Simulation summary

## cubic perovskite SrNbO₃ [Pm3̄m, cubic]
SevenNet-l3i5 (machine-learned potential) results
volume: 14 Å^3/atom
experiment: SrNbO3 (Pnma): volume 13.07 Å³/atom (diffraction)

## Hf1 S1 Se1 [P3m1, trigonal]
rev-vdW-DF2 results
volume: 24 Å^3/atom

## L12 Pt₃Sn [Pm3̄m, cubic]
r2SCAN results
volume: 16 Å^3/atom
experiment: volume 16.00 Å³/atom (diffraction)

## PbBiSbTe4 [I-4m2], at 3 GPa
r2SCAN results
volume: 34 Å^3/atom

## CuAu-type LiBi, at 4 GPa
r2SCAN results
volume: 22 Å^3/atom

## ordered Sn₀.₁Si₀.₄Ge₀.₅ [R3m, rhombohedral], +1% biaxial strain in the (0001) plane
GFN1-xTB (tight binding) results
volume: 24 Å^3/atom

## ordered InTe₀.₅Se₀.₅ [R3m, rhombohedral]
optB86b-vdW results
volume: 33 Å^3/atom

## Cu2 N2 Sr1 [P2/m, monoclinic]
SevenNet-0 (machine-learned potential) results
volume: 14 Å^3/atom

## CdI2-type HfSe₂
LDA results
volume: 23 Å^3/atom

## Ag1 Au1 In6 [R3̄m, rhombohedral]
PET-OMat-S (machine-learned potential) results
volume: 27 Å^3/atom

## Au1 Fe1 V6 [Pm3̄, cubic]
MACE-MPA-0 (machine-learned potential) results
volume: 13 Å^3/atom

## AgCuIn2 [Pmm2], at 16 GPa
PBEsol results
volume: 16 Å^3/atom